Simulation summary

rhombohedral Mo2W5 (R-3m), cell parameters taken from Ta2W5; PET-MAD-S 1.6 (machine-learned potential); elastic constant C44: 107.3 GPa; Poisson's ratio (Hill average): 0.285; longitudinal speed of sound in a polycrystal: 4.625 km/s; transverse speed of sound in a polycrystal: 2.534 km/s; elastic Debye temperature: 330.7 K
triclinic Au2N4TeSe (P-1), P-1 ordering, 67% unlike pairs; PET-OMat-S+D3(BJ) (machine-learned potential) (remark: doubtful: it relaxed to a cell whose proportions differ from the given one's by over 8%); energy of formation: -0.03 eV/atom
KH2OCl (Pmma); DFT-r2SCAN; elastic Debye temperature: 243.1 K
beta-tungsten, -1% [110] uniaxial strain; DFT-r2SCAN; calculated band gap: 0.00 eV; vs lab value: unstrained W (β, Pm-3n): band gap = 0 eV (a metal, no gap)
orthorhombic germanium diselenide (Fdd2), (100) biaxial strain, ε = +2.4%; DFT (LDA); calculated band gap: 1.42 eV; vs lab value: unstrained GeSe2 (amorphous): optical gap = 2.18 eV (298 K, Tauc gap)
ZrPd8 (I4/mmm); DFT-PBEsol; energy of formation: -0.43 eV/atom
tetragonal YUO4 (P4/mmm); PBEsol+U+SOC; largest spin moment on one atom: 0.927 μB; largest orbital moment on one atom, in size: 1.387 μB
monoclinic Sn3Zn3SeTe5 (P2/m); DFT-HSE06; calculated band gap: 0.00 eV
triclinic C12H8Br2AuN4 (P-1); rVV10 (remark: doubtful: a missing or small moment may come from starting with too little spin, or none); energy of formation: -0.02 eV/atom
Y3CuAg2Sn3 (P-62m); PET-MAD-S 1.6 (machine-learned potential); energy of formation: -0.55 eV/atom
rhombohedral Y3B (R-3m); DFT-r2SCAN; volume: 27.7 Å³/atom
rhombohedral EuHg (R-3m); DFT-r2SCAN; calculated band gap: 0.00 eV
rhombohedral Al6C3N2 (R-3m), +1% [1-100] uniaxial strain; DFT-PBEsol; energy relative to the unstrained cell: 0.709 meV/atom; uniaxial stress, positive in tension: 2.081 GPa
MnTe2 (P-3m1); r²SCAN+rVV10; energy of formation: -0.41 eV/atom; vs lab value: MnTe2 (Pa-3): formation enthalpy = -125 kJ/mol, or -0.431 eV per atom (at 298 K, from electromotive forces at 300–450 K)
triclinic Co9AgCu2 (P-1), (001) biaxial strain, ε = -0.5%; DFT-HSE06; volume: 12.5 Å³/atom
tetragonal Au3VTe4 (P-42m); PBEsol+DMFT; calculated band gap: 0.00 eV